ScLiNa2Cl6 (space group Fm-3m) / DFT (r2SCAN) / formation enthalpy -2.1 eV atom⁻¹
SnTiBa2O6 (space group Fm-3m) / DFT-PBE / mean atomic volume 14 Å³ per atom
ordered Hf0.5Ti0.5Si (space group P2_1/m), -1% uniaxial strain along [010] / BLYP / density of electronic states g(E) within roughly 0.2 eV on either side of the Fermi level 0.276 states/eV per atom
HfMg4SiO8 (space group F-43m) / DFT-PBEsol / mean atomic volume 11 Å³ per atom
SnTiF8, two-dimensional structure, -2% biaxial strain in its plane / optB86b-vdW / electron affinity 6.9 eV
ordered GeS0.25Se0.75 (space group Pm), -1% biaxial strain in the (001) plane / DFT (LDA) / mean atomic volume 21 Å³ per atom
AlPN2, two-dimensional structure, -0.8% biaxial strain in its plane / PBE+D4 / electron affinity 4.2 eV
ordered InSe0.5S0.5 (space group P-3m1) / PBE+D3 / mean atomic volume 28 Å³ per atom
AlAgNi2 (space group Fm-3m), on the lattice of Ni2GaAl / DFT-PBEsol / net spin moment 0.0 Bohr magnetons per atom
alpha-Li3Sb / DFT (LDA) / mean atomic volume 19 Å³ per atom; vs experiment: volume 19.88 Å³/atom (diffraction)
B2NP (space group P-6m2), at 4.5 GPa / rev-vdW-DF2 / calculated smallest valence-to-conduction band gap at the same k-point 0.426 eV
Zr2CN (space group P4/mmm), +3% uniaxial strain along [001] / DFT-PBE / lowest q = 0 optical phonon frequency ν_opt (minus sign if imaginary) 202.2 1/cm